[hybrid DFT (HSE06)] CdHgMgS3 [P3m1, no. 156], substitutional In impurity at the Cd site (site 1 of 2), 1 in 8: calculated largest energy gap near the Fermi level = 1.013 eV, calculated gap between the highest occupied and lowest unoccupied levels = 0.000 eV
[hybrid DFT (HSE06)] F6LiRu [P312, no. 149], neutral vacant F site, 24-atom cell (remark: doubtful): calculated largest energy gap near the Fermi level = 1.588 eV
[DFT (r2SCAN)] (110)-oriented AgAuIn surface [I4mm, no. 107], 12.6 Å film: WF = 4.49 eV
[DFT (r2SCAN)] C5NbTa3 [Cm, no. 8]: Ta–neighbour distance averaged over the 6 closest atoms = 2.205 Å, Nb–neighbour distance averaged over the 6 closest atoms = 2.213 Å
[DFT (PBEsol)] La3AuAl3Si2 [P-62m] (remark: without LO-TO splitting): highest optical phonon frequency at Γ = 293 cm^-1
[hybrid DFT (HSE06)] (11-20)-oriented CoNi2Pd surface [P3m1, no. 156], 5.1 Å film (remark: doubtful: it includes the strain energy of another functional's geometry): γ_surf = 1.52 J/m²
[DFT (PBEsol)] CrN4NbTi2 [P2/m, no. 10], substitutional Hf impurity at the Nb site, 1 in 4: density of states within about 0.4 eV of the Fermi energy = 0.551 states/eV per atom, spin polarization near EF = 8.70 %, total spin moment ms of the cell = 5.234 Bohr magnetons, largest local magnetic moment (spin contribution) = 1.512 Bohr magnetons
[DFT (PBEsol)] CrN5Nb2Ta2 [I4mm, no. 107] (remark: not the ground state): bulk modulus B = 327 GPa
[HSE06+D3(BJ)] HfS2Se2Sn [C2/m, no. 12], substitutional P impurity at the S site (next to 3 Sn), 1 in 8 (remark: doubtful: it includes the strain energy of another functional's geometry): substitution energy E_sub = 2.53 eV
[DFT (r2SCAN)] Ba2BiKO5 [Immm, no. 71], substitutional P impurity at the O site (next to 1 Bi), 1 in 20: substitution energy E_sub = 4.64 eV
[PET-OMat-S (machine-learned potential)] As2BaCaCd [Cmc21, no. 36]: bulk modulus B = 40 GPa
[MS0] KNa2O4V [I-42m, no. 121] (remark: doubtful: it includes the strain energy of another functional's geometry): E_form = -2.31 eV per atom
[hybrid DFT (HSE06)] CuK2P [Cmcm, no. 63]: length of lattice vector a = 9.885 Å, lattice constant b = 7.423 Å, c lattice constant = 5.804 Å
[DFT (PBEsol)] Ba2Pd2SSe3 [Pm, no. 6]: G_Hill = 17.23 GPa, VRH Young's modulus = 45.30 GPa, highest zone-center phonon frequency of the computed cell = 308.6 cm^-1, energy of mixing ΔE_mix (reference states: BaPdS2 and BaPdSe2, both in space group Cmcm) = 4.735 meV atom⁻¹, Poisson's ratio (Hill) = 0.315, longitudinal acoustic velocity (polycrystalline average) = 3.295 km s⁻¹
[PET-OMat-S (machine-learned potential)] BaGaAlTe4 [P4/nbm] (remark: without LO-TO splitting): highest optical phonon frequency at Γ = 314 cm^-1
[DFT (PBEsol)] (010)-oriented BrCl2LiMg surface [P21/m, no. 11], 7.5 Å film: valence band maximum below the vacuum level = 7.63 eV
[EAM (force field)] Co3Pt3TiW [P-4m2, no. 115]: atomic volume = 14.1 Å^3/atom
[DD-r²SCANH] Al2Fe3Si3 [P-1, no. 2], substitutional Sn impurity at the Si site (11-fold site), 4.17% Sn: calculated largest energy gap near the Fermi level = 0.604 eV, calculated gap between the highest occupied and lowest unoccupied levels = 0.604 eV; vs experimental value: undoped Al2Fe3Si3 (P-1): band gap = 0.18 eV (polycrystal, Arrhenius plot of resistivity)
[MS2] Si7CGe6 [R3]: calculated largest energy gap near the Fermi level = 0.989 eV, calculated gap between the highest occupied and lowest unoccupied levels = 0.989 eV
[BLYP+D3] In3Al5PAs7 [Cm], Zn substituting for Al (site 2 of 5), 1 in 15 (remark: doubtful: it includes the strain energy of another functional's geometry): substitution energy E_sub = 1.11 eV
[PBEsol+DMFT] Mn3Pt [Pm-3m, no. 221], substitutional Re impurity at the Mn site, 1 in 24: maximum PM-phase persistent d-shell moment = 2.383 Bohr magnetons, largest unscreened (instantaneous) d-shell local moment = 2.951 Bohr magnetons
[DFT (PBEsol)] Ni9Ti2Zn [P4/mmm, no. 123], neutral vacant Ti site, 48-atom cell, from the pure elements: formation energy E_f = 4.32 eV
[MVS] AgCN4H4 [P-1, no. 2], neutral vacant H site (site 3 of 4), 40-atom cell: total spin moment ms of the cell = 1.009 Bohr magnetons
[DFT (PBEsol)] Al3As8In5 [Cm, no. 8], neutral vacant In site (site 4 of 5), 32-atom cell: calculated largest energy gap near the Fermi level = 0.339 eV, calculated gap between the highest occupied and lowest unoccupied levels = 0.000 eV